With revPBE+D3, we obtain for rock-salt barium telluride a mean atomic volume of 42.1 A^3/atom. Experiment gives BaTe (Fm-3m) a volume of 42.62 Å³/atom (diffraction).
With optB88-vdW, we obtain for C14 Laves phase NbFe2 (P63/mmc, No. 194) a mean atomic volume of 12.8 A^3/atom.
With DFT-LDA, we obtain for tetragonal zirconium oxide a mean atomic volume of 10.8 A^3/atom. Experiment gives it a volume of 11.16 Å³/atom (diffraction).
With vdW-DF-cx, we obtain for CoGa3 (P42/mnm, No. 136) a mean atomic volume of 15.3 A^3/atom. In experiments on it, the volume is 15.33 Å³/atom (diffraction).
With GGA-PBEsol, we obtain for orthorhombic Sb2Se3 (Pnma) a mean atomic volume of 26.6 A^3/atom. In the lab, it shows a volume of 27.09 Å³/atom (diffraction).
With PBE+U, we obtain for CoS2 (cobalt disulfide) (Pa-3, No. 205) a mean atomic volume of 14.8 A^3/atom. In experiments on CoS2 (Pa-3), the volume is 14.16 Å³/atom (295 K, diffraction).
Calculations on Nb3Se5Cl7 (P21/m, No. 11) with r2SCAN0 yield a mean atomic volume of 27.0 A^3/atom. Experiment gives it a volume of 24.81 Å³/atom (diffraction).
With LAK, we obtain for NaH (Fm-3m) a mean atomic volume of 13.3 A^3/atom. In the lab, it shows a volume of 14.53 Å³/atom (diffraction).
Calculations on CaTaO2N (calcium tantalum oxynitride) (Pmc21, No. 26) with BLYP yield a mean atomic volume of 12.9 A^3/atom.
With DFT-LDA, we obtain for V6O13 (hexavanadium tridecaoxide) (C2/m, No. 12) a mean atomic volume of 10.8 A^3/atom. When it is measured, the volume is 11.49 Å³/atom (diffraction).
With DFT-LDA, we obtain for NaSb (P21/c, No. 14) a mean atomic volume of 27.6 A^3/atom. When NaSb (P21/c) is measured, the volume is 29.80 Å³/atom (diffraction).
Calculations on K2ReH9 (P-62m) with DFT-LDA yield a mean atomic volume of 11.0 A^3/atom. As measured, it has a volume of 12.30 Å³/atom (diffraction).